Al$_3$InAs$_4$ [P2/m, no. 10], pressure: 5 GPa
functional: DFT-r2SCAN
unit-cell parameter a: 6.075 Å
b-axis lattice constant: 3.730 Å
length of lattice vector c: 6.522 Å
D$_{calc}$: 5.568 g/cm3
mean distance to the closest neighbouring atom: 2.583 Å
min. As–1NN distance: 2.525 Å

ReWTe$_4$ [P$\bar{6}$m2, no. 187], pressure: 3 GPa
functional: rev-vdW-DF2
unit-cell parameter a: 3.522 Å
length of lattice vector c: 13.36 Å
D$_{calc}$: 10.19 g/cm3
mean distance to the closest neighbouring atom: 2.707 Å
min. W–1NN distance: 2.728 Å
d$_{max}$ from W to its first coordination shell: 2.728 Å

Ga$_2$In$_2$SeTe$_3$ [Fmm2, no. 42], -1.2% (001) biaxial strain
functional: DFT-PBE
unit-cell parameter a: 6.633 Å
b-axis lattice constant: 11.82 Å
length of lattice vector c: 12.17 Å
D$_{calc}$: 5.784 g/cm3
mean distance to the closest neighbouring atom: 2.757 Å
min. Ga–1NN distance: 2.463 Å

In$_2$Ni$_3$La$_5$ [I2$_1$3, no. 199]
functional: DFT-PBE
unit-cell parameter a: 10.11 Å

Ga2AlAs2Sb [Imm2]
functional: DFT-PBEsol
unit-cell parameter a: 4.122 Å
b-axis lattice constant: 4.122 Å
length of lattice vector c: 17.43 Å
D$_{calc}$: 4.912 g/cm3
mean distance to the closest neighbouring atom: 2.499 Å

SnSi$_6$C$_7$ [R3m, no. 160], -2% (0001) biaxial strain
functional: DFT-r2SCAN
unit-cell parameter a: 3.086 Å
length of lattice vector c: 54.53 Å
D$_{calc}$: 4.114 g/cm3
mean distance to the closest neighbouring atom: 1.886 Å
min. C–1NN distance: 1.831 Å
d$_{max}$ from C to its first coordination shell: 2.029 Å

AuBr [P4$_2$/ncm, no. 138], +1.6% (001) biaxial strain
functional: PBE+D3(BJ)
unit-cell parameter a: 4.272 Å
length of lattice vector c: 12.09 Å
D$_{calc}$: 8.336 g/cm3
mean distance to the closest neighbouring atom: 2.476 Å
min. Au–1NN distance: 2.476 Å
d$_{max}$ from Au to its first coordination shell: 2.476 Å
measured: unstrained AuBr (P42/ncm): a = 4.296, c = 12.146 Å (diffraction); unstrained AuBr (tetragonal): density = 8.2 g/cm³ (298 K)

ScSi2TaO8 [I-4m2], +1% uniaxial strain along [001]
functional: DFT-PBE
unit-cell parameter a: 6.535 Å
length of lattice vector c: 6.031 Å
D$_{calc}$: 5.287 g/cm3
mean distance to the closest neighbouring atom: 1.722 Å
min. Si–1NN distance: 1.650 Å
d$_{max}$ from Si to its first coordination shell: 1.650 Å